V2MgK2O7 (P-42_1m, No. 113) by r2SCAN+U -> modulus of rigidity (G) 20 GPa, elastic modulus 51 GPa
brannerite-type V2MgO6 (C2/m, No. 12) by r2SCAN+U -> modulus of rigidity (G) 39.9 GPa, elastic modulus 98.1 GPa
Rh2Ir (R-3m) by GGA-PBEsol -> modulus of rigidity (G) 159 GPa, elastic modulus 410 GPa
SrCsAsSe4 (Pnma, No. 62) by r2SCAN+rVV10 -> modulus of rigidity (G) 7 GPa, elastic modulus 19 GPa
CuO (Pbcm, No. 57) by r2SCAN+U -> modulus of rigidity (G) 52 GPa, elastic modulus 136 GPa [experiment: CuO (C2/c): shear modulus = 47 GPa (polycrystal, measured elastic data extrapolated to full density), Young's modulus = 125 GPa (polycrystal, measured elastic data extrapolated to full density)]
WSb2O8 (Pc, No. 7) by r2SCAN+rVV10 -> modulus of rigidity (G) 82 GPa, elastic modulus 200 GPa
Ga2CoLi (Fm-3m, No. 225) by r2SCAN+rVV10 -> modulus of rigidity (G) 58 GPa, elastic modulus 149 GPa
W3Zn2O8 (P2_13, No. 198) by r2SCAN+U -> modulus of rigidity (G) 64 GPa, elastic modulus 169 GPa
Ti3Y2O9 (P2_1/c, No. 14) by r²SCAN -> modulus of rigidity (G) 95 GPa, elastic modulus 244 GPa
NbTi2CN2 (P6_3mc, No. 186) by GGA-PBEsol -> modulus of rigidity (G) 188 GPa, elastic modulus 468 GPa
IrLaB (P2_1/c, No. 14) by GGA-PBEsol -> modulus of rigidity (G) 34 GPa, elastic modulus 92 GPa
AlCo10Ta10Ge9 (P-4, No. 81) by r²SCAN -> modulus of rigidity (G) 105 GPa, elastic modulus 268 GPa